Calculated properties

KPbBiTeO6 [P21] | r2SCANh | calculated direct gap Eg^dir 3.48 eV | calculated band gap with SOC 2.63 eV | D_calc 7.52 g cm⁻³ | E_hull (compound itself excluded from the hull) 14 meV atom⁻¹
KMoTe2 [P-1] | HSE06 | calculated direct gap Eg^dir 1.16 eV
Al2CuPN4 [I-42m] | r2SCAN+rVV10 | calculated direct gap Eg^dir 2.98 eV
Cs2NiAs2 [Cmcm] | HSE06 | calculated direct gap Eg^dir 1.83 eV | calculated band gap with SOC 1.57 eV
BiRb3S3 [P213] | HSE06 | calculated direct gap Eg^dir 3.42 eV | calculated band gap with SOC 3.11 eV
Ba2OTe [P4/nmm] | HSE06 | calculated direct gap Eg^dir 2.65 eV | calculated band gap with SOC 2.40 eV [measured: optical gap 3.0 eV (approximate value)]
CdAg2SiSeS3 [Cm] | HSE06 | calculated direct gap Eg^dir 1.99 eV | calculated band gap with SOC 1.84 eV | D_calc 4.74 g cm⁻³ | E_hull (compound itself excluded from the hull) 25 meV atom⁻¹
V2BeO6 [P-1] | r2SCANh | calculated direct gap Eg^dir 4.14 eV | D_calc 2.55 g cm⁻³ | E_hull (compound itself excluded from the hull) 20 meV atom⁻¹
ScBiBa2O6 [Fm-3m] | HSE06 | calculated direct gap Eg^dir 3.49 eV | calculated band gap with SOC 3.50 eV
NdSb5O12 [R-3m] | HSE06 (remark: 4f levels left out) | calculated direct gap Eg^dir 4.94 eV
scheelite scandium orthovanadate | HSE06 | calculated direct gap Eg^dir 3.97 eV [measured: ScVO4 (I41/amd): optical gap 3.49 eV (77 K, lowest band of the luminescence excitation spectrum)]
Bi3Mg2Ba2 [C2/m] | HSE06 | calculated direct gap Eg^dir 0.53 eV
Ga2InP3 [Cc] | HSE06 | calculated direct gap Eg^dir 2.19 eV | calculated band gap with SOC 2.16 eV
GeSi6C7 [P63] | HSE06 | calculated direct gap Eg^dir 3.67 eV | calculated band gap with SOC 3.20 eV
Sc2O3 (scandium sesquioxide) [R-3c] | HSE06 | calculated direct gap Eg^dir 6.19 eV | D_calc 3.94 g cm⁻³ | E_hull (compound itself excluded from the hull) 40 meV atom⁻¹ [measured: Sc2O3 (Ia-3): band gap 6.3 eV; Sc2O3 (cubic, Ia-3): density 3.864 g/cm³ (298 K)]
In4ZnCdLi4Se4S6 [P21/m] | HSE06 | calculated direct gap Eg^dir 2.43 eV